Computed values

Within HSE06, antifluorite lithium sulfide is found to have a volume per atom of 15.2 Å³ per atom. In experiments on Li2S (Fm-3m), the volume is 15.62 Å³/atom (diffraction). gallium trichloride (GaCl₃) [No. 12] was studied in revPBE+D3, where its volume per atom equals 29.3 Å³ per atom. Experimentally, GaCl3 (C2/m) has a volume of 29.31 Å³/atom (diffraction). Within optB86b-vdW, α-SnO [P4/nmm] is found to have a volume per atom of 17.7 Å³ per atom. In experiments on SnO (P4/nmm), the volume is 17.46 Å³/atom (diffraction). Within optB88-vdW, osbornite (titanium nitride) is found to have a volume per atom of 9.6 Å³ per atom. Experimentally, TiN (Fm-3m) has a volume of 9.49 Å³/atom (diffraction). cubic Heusler GaMnNi₂ was studied in RPBE, where its volume per atom equals 12.6 Å³ per atom. Within HSE06, hexagonal Laves phase Fe₂Ta is found to have a volume per atom of 14.1 Å³ per atom. 3R-CuLaO₂ was studied in BLYP, where its volume per atom equals 19.0 Å³ per atom. Measurements on CuLaO2 (R-3m) find a volume of 18.10 Å³/atom (diffraction). Within vdW-DF3-opt2, Ag₇AsS₆ [No. 198] is found to have a volume per atom of 20.4 Å³ per atom. Measurements on Ag7AsS6 (P213) find a volume of 20.52 Å³/atom (diffraction). strontium nitrate (Sr(NO₃)₂) [No. 205] was studied in BLYP, where its volume per atom equals 14.4 Å³ per atom. Experimentally, Sr(NO3)2 (Pa-3) has a volume of 13.29 Å³/atom (173 K, diffraction). Within rev-vdW-DF2, beta-uranium trioxide is found to have a volume per atom of 15.3 Å³ per atom. As measured, UO3 (Pm-3m) has a volume of 18.06 Å³/atom (diffraction). Within HSE06+D3, L12 AuCu₃ [No. 221] is found to have a volume per atom of 12.6 Å³ per atom. Experimentally, it has a volume of 13.08 Å³/atom (diffraction). Bi12SiO20 [I23] was studied in optB88-vdW, where its volume per atom equals 16.0 Å³ per atom. As measured, Bi12SiO20 (I23) has a volume of 15.63 Å³/atom (diffraction). orthorhombic iridium monosilicide was studied in HSEsol, where its volume per atom equals 13.7 Å³ per atom. When IrSi (Pnma) is measured, the volume is 13.99 Å³/atom (diffraction). Within RPBE, IrMnSn [No. 216] is found to have a volume per atom of 19.9 Å³ per atom. When it is measured, the volume is 19.69 Å³/atom (diffraction). hcp scandium [No. 194] was studied in r2SCANh, where its volume per atom equals 25.0 Å³ per atom. Experiment gives it a volume of 24.97 Å³/atom (diffraction). O₂₀P₅Rb₃Ti₃ [No. 29] was studied in r²SCAN, where its volume per atom equals 13.9 Å³ per atom. Mo₃Ni₂O₈ [No. 186] was studied in HSE06+D3 (remark: D3 may have made this false), where its volume per atom equals 10.6 Å³ per atom. cadmium metasilicate (CdSiO₃) [No. 14] was studied in PBEsol, where its volume per atom equals 12.7 Å³ per atom. In the lab, it shows a volume of 12.62 Å³/atom (293 K, diffraction). zinc-blende CuCl [F-43m] was studied in BLYP, where its volume per atom equals 21.5 Å³ per atom. Experimentally, it has a volume of 19.90 Å³/atom (diffraction). K4Nb2S11 [Pca21] was studied in LAK, where its volume per atom equals 26.4 Å³ per atom. In the lab, it shows a volume of 25.87 Å³/atom (293 K, diffraction). inverse spinel magnesium indium sulfide [No. 74] was studied in r2SCAN+D4, where its volume per atom equals 22.0 Å³ per atom. Experimentally, MgIn2S4 (Fd-3m) has a volume of 21.80 Å³/atom (diffraction). ICl [P21/c] was studied in PBEsol, where its volume per atom equals 35.8 Å³ per atom. As measured, it has a volume of 35.72 Å³/atom (diffraction). GeTe₄Zr [No. 36] was studied in vdW-DF-cx, where its volume per atom equals 28.7 Å³ per atom. In experiments on it, the volume is 29.04 Å³/atom (150 K, diffraction). yellow-phase cesium tin iodide [No. 62] was studied in BEEF-vdW, where its volume per atom equals 49.0 Å³ per atom. In experiments on it, the volume is 43.59 Å³/atom (300 K, diffraction). monoclinic CaO₆Sr₂W was studied in optB86b-vdW, where its volume per atom equals 13.9 Å³ per atom. In experiments on CaO6Sr2W (P21/c), the volume is 13.84 Å³/atom (293 K, diffraction). Within PBE+D3, macedonite (lead titanate) is found to have a volume per atom of 13.1 Å³ per atom. Measurements on it find a volume of 12.62 Å³/atom (298 K, diffraction). Bi₂Cl₃Cs₃I₆ [No. 164] was studied in revPBE+D3, where its volume per atom equals 42.7 Å³ per atom. Within BLYP, yttrium tritelluride (YTe₃) [No. 63] (remark: it relaxed far from the starting structure) is found to have a volume per atom of 48.2 Å³ per atom. bcc vanadium was studied in r2SCAN+D3, where its volume per atom equals 13.0 Å³ per atom. When it is measured, the volume is 13.78 Å³/atom (diffraction). Within HSE06+D3, rock-salt NaF [Fm-3m] is found to have a volume per atom of 11.8 Å³ per atom. In experiments on it, the volume is 12.44 Å³/atom (303 K, diffraction). Within revPBE+D3, β-lead dioxide [No. 136] is found to have a volume per atom of 14.5 Å³ per atom. In experiments on it, the volume is 13.88 Å³/atom (diffraction). Sr2Bi2O5 [Pnma] was studied in HSE06+D3, where its volume per atom equals 18.1 Å³ per atom.